Calculated properties

1. ordered SnS$_{0.25}$Se$_{0.25}$Te$_{0.5}$ (Pmm2): MS-B86bl atomic volume 29 Å^3/atom
2. CaZnSn (P6$_3$/mmc): DFT-r2SCAN atomic volume 25 Å^3/atom; vs lab value: CaZnSn (P63mc): volume 23.86 Å³/atom (diffraction)